First-principles data

Within DFT-r2SCAN, the neutral Te_Ge defect in Y8Ge3SbTe4 (space group R-3m) (periodic cell with 32 atoms) is found to have an average nearest-neighbor outward relaxation at the defect site of 0.165 Å and a maximum host-atom displacement Δr_max of 0.175 Å.
RhCo4 (space group I4/mmm) was studied in DFT-PBEsol, where its lowest zone-centre optic mode frequency (negative when imaginary) equals 119.9 cm-1.
Within DFT-HSE06, the (100) surface of SrTeO4 (space group Pbcn) (8.4 Å film) is found to have a computed band-gap energy of 3.23 eV.
Within mBEEF, a sheet of Pb2SBr2 (space group Cmcm) (1 layer) (remark: doubtful: it includes the strain energy of another functional's geometry) is found to have a formation energy from the elements of -0.80 eV atom⁻¹.
Ba2UMnO6 (barium uranium manganese oxide) (space group Fm-3m) was studied in PBEsol+SOC (remark: doubtful: the moment doesn't fit the electron count, so bands are partly filled on this k-mesh), where its maximum local spin moment equals 4.069 μB and its highest atom-resolved orbital moment mL in absolute value equals 0.329 μB.
A neutral Sb vacancy (site 2 of 2) in Al4PAsSb2 (space group I-4) (40-atom cell) was studied in DFT (LDA) (remark: doubtful: the moment doesn't fit the electron count, so bands are partly filled on this k-mesh), where its total spin magnetic moment of the cell equals 0.712 μB and its maximum local spin moment equals 0.025 μB.
Within DFT-HSE06, a (0001) slab of Fe-Co compound Fe2Co3 (thickness ≈ 8 Å, indexed as {111} in the underlying cubic cell, Ni substituted for the outermost Co) is found to have a maximum local spin moment of 3.309 μB.
The Ga_Cd defect in chalcopyrite cadmium silicon diarsenide (25% Ga doping) was studied in DFT-r2SCAN, where its cell length a equals 5.914 Å, its c lattice constant equals 10.83 Å, its average distance from the dopant site to its 4 nearest neighbors equals 2.530 Å and its lattice volume change on a per-atom basis equals -1.177 %.
chalcopyrite zinc germanium diphosphide was studied in mBEEF, where its volume per atom equals 20.0 Å³ per atom. In experiments on it, the volume is 20.05 Å³/atom (diffraction).
The neutral Br_Cl defect in Cs3ClBr2 (space group P-3m1) (periodic cell with 24 atoms) was studied in RS-DDH, where its computed max. energy gap near EF equals 7.410 eV and its computed energy gap between occupied and unoccupied states equals 7.410 eV.
The O_N defect in Co3CdN (cobalt cadmium nitride) (space group Pm-3m) (12.5% O doping) was studied in PBEsol+DMFT, where its largest lasting magnetic moment of any d shell in the paramagnetic regime equals 0.832 μB and its largest instantaneous d-electron local moment equals 1.545 μB.
Hg4Mg6S2TeSe7 (space group Pm) was studied in DFT-PBEsol, where its formation energy from the elements equals -0.79 eV atom⁻¹.
Within PET-OMat-S (machine-learned potential), CaMnRhP2 (space group I-4m2) is found to have a formation energy from the elements of -0.91 eV atom⁻¹.
Within DFT-r2SCAN, Cs2GeI4(100) surface (space group I4/mmm) (slab thickness = 14.5 Å) is found to have an IP of 4.88 eV.
Within DFT-HSE06, Zn2Cd2SSeTe2 (space group P-4) is found to have a computed band-gap energy of 1.90 eV.
Within DFT-HSE06, a neutral In vacancy (site 2 of 2) in AgCuIn4 (space group Cccm) (36-atom cell, from the pure elements) (remark: doubtful: it includes the strain energy of another functional's geometry) is found to have a formation energy E_f of 0.67 eV.
the Ni-Cu-In compound Ni2CuIn2 (space group P-3m1) was studied in DFT-r2SCAN, where its DOS near EF (about ±0.2 eV) equals 0.564 states/eV per atom.
Within WC, the Pt-Al-Ga compound Pt4AlGa (space group Pmc21) is found to have a computed band-gap energy of 0.00 eV.
Within EV93, the (100) surface of Mg3SSe2 (space group Immm) (9.5 Å film) is found to have a computed band-gap energy of 1.34 eV.
The Fe_Co defect (site 3 of 4) in Co-Pd compound Co7Pd3 (space group P-6m2) (14.3% Fe doping) was studied in r2SCAN+rVV10, where its DOS near EF (about ±0.4 eV) equals 0.808 states/eV per atom, its DOS spin polarization near EF equals -66.03 %, its total spin magnetic moment of the cell equals 14.7 μB and its maximum local spin moment equals 3.074 μB.
Cs3La3TeS5 (space group Cm) was studied in DFT-HSE06, where its computed band-gap energy equals 3.01 eV.
Y3Sb2S(10-10) surface (space group P-3m1) (slab thickness = 7.2 Å) was studied in HSE03, where its WF equals 3.27 eV.
Pb substituting for Ga in LaZrNi4Ga2 (space group P-6m2) (1 in 8) was studied in DFT-r2SCAN, where its cell length a equals 4.163 Å, its c lattice constant equals 8.767 Å, its average distance from the dopant site to its 6 nearest neighbors equals 2.597 Å and its lattice volume change on a per-atom basis equals 1.877 %.
The As_Te defect (next to 3 Ba, 2 Ca and 1 Sr) in Ba2SrCaTe4 (barium strontium calcium telluride) (space group P2/m) (6.25% As doping) was studied in DFT-r2SCAN, where its total spin magnetic moment of the cell equals 1 μB and its maximum local spin moment equals 0.601 μB.